## intermetallic In3AuSn in Cm, +1.2% biaxial strain in the (001) plane
PBEsol results
calculated E_gap: 0.00 eV

## zinc-blende hafnium carbide
WC results
calculated E_gap: 0.20 eV

## In6PAs5 in P3m1
r2SCAN results
calculated E_gap: 0.20 eV

## W2MoSi6 (tungsten molybdenum silicide) in C222, +2.4% biaxial strain in the (100) plane, other dimensions held
r²SCANh results
calculated E_gap: 0.46 eV

## CaMg2As2 in P-3m1
WC results
calculated E_gap: 1.16 eV

## AuCuSn2 in R3
LDA results
calculated E_gap: 0.00 eV

## In5GaAs6 (indium gallium arsenide) in Cm, +4.5% shear strain between [001] and [010]
HSEsol results
remark: doubtful: the gap is so narrow that the bands may be crossed or inverted
calculated E_gap: 0.10 eV

## intermetallic MnPtCuNi5 in Pmmm
LDA results
calculated E_gap: 0.00 eV

## Si2GeO6 in C2
HSE06 results
calculated E_gap: 6.71 eV

## 1T-titanium diselenide, +0.8% biaxial strain in the (0001) plane
LDA results
calculated E_gap: 0.00 eV
experimental value: unstrained TiSe2 (1T, normal (undistorted) phase, P-3m1): band gap = 0.08 eV (single crystal, ARPES)

## magnesium germanium nitride in P3m1, -0.5% biaxial strain in the (0001) plane
PBE results
remark: doubtful: the gap is so narrow that the bands may be crossed or inverted
calculated E_gap: 0.09 eV
experimental value: MgGeN2 (Pna21): band gap = 4.28 eV (film, optical transmittance)

## ordered W0.5Mo0.5Se1.25Te0.75 in P3m1
HSE06@PBE results
remark: doubtful: the k-points may have missed a band edge, or a crossing of bands
calculated E_gap: 0.73 eV